Ta<sub>2</sub>TiB<sub>6</sub> [P6/mmm] / SevenNet-0 (machine-learned potential) (remark: without LO-TO splitting) / highest zone-center phonon: 874 cm⁻¹
Lu2AlInO6 [P21/c] / GGA-PBEsol (remark: doubtful) / hole mass (harmonic mean over directions): 2.544 m_e
HfTi2IrAu2Al3 [Amm2] / SevenNet-0 (machine-learned potential) / bulk modulus: 129 GPa
Cd<sub>2</sub>Hg<sub>2</sub>STe<sub>3</sub> [P3m1] / DFT-LDA / bulk modulus: 48 GPa
ordered ZnSe<sub>0.5</sub>Te<sub>0.5</sub> [P3m1] / PET-OMAD-S (machine-learned potential) / formation energy: -0.51 eV per atom
CdTl<sub>4</sub>P<sub>4</sub>S [R3m], under 0.5 GPa pressure / HSE / calculated band gap: 0.00 eV
HgZn4SeTe4 [Cm], -0.75% biaxial strain in the (001) plane / r²SCAN / energy relative to the unstrained cell: 0.694 meV/atom / mean in-plane stress, positive in tension: -0.523 GPa
Ge<sub>3</sub>PbC<sub>4</sub> [Pm] / HSE / lowest optical phonon at the zone centre (negative if imaginary): 20.96 cm⁻¹
AgZnScSe<sub>3</sub> [Cm] / HSE / calculated band gap: 2.26 eV
Sn<sub>3</sub>Se<sub>2</sub>Te [P2<sub>1</sub>/m] / MACE-MPA-0 (machine-learned potential) / shear modulus (Hill average): 19.58 GPa / Young's modulus (Hill average): 50.70 GPa / Poisson's ratio (Hill average): 0.295 / longitudinal speed of sound in a polycrystal: 3.329 km/s / transverse speed of sound in a polycrystal: 1.796 km/s / elastic Debye temperature: 193.7 K
B2 cobalt monoaluminide [Pm-3m] / AM05 / density of states within about 0.2 eV of the Fermi level: 0.490 states/eV per atom / mean Fermi velocity: 3.124 10⁵ m/s
NaAuP<sub>2</sub> [Cm] / TM (remark: doubtful: the cell isn't fully relaxed) / calculated band gap: 0.11 eV
cadmium carbodiimide (CdCN<sub>2</sub>) [R-3m] / GGA-PBEsol / volume: 13.1 Å³ per atom; vs measured: volume 13.10 Å³/atom (diffraction)
ScFeO<sub>3</sub> [R-3c] / r2SCAN+SOC / largest spin moment on one atom: 4.158 μB / largest orbital moment on one atom, in size: 0.012 μB; vs measured: ScFeO3 (R3c): ordered moment 3.71 μB (for Fe, 5 K, neutron powder diffraction)
TaAl<sub>2</sub>W<sub>6</sub>Ti<sub>3</sub> [Imm2] / GGA-PBEsol / bulk modulus: 202 GPa
LaFe<sub>2</sub>SiP [I4mm] / r²SCAN / density: 6.488 g/cm³ / mean distance to the nearest neighbour: 2.400 Å / lattice constant a: 3.931 Å / lattice constant c: 10.26 Å / mean distance from the La site to its 18 nearest neighbours: 3.246 Å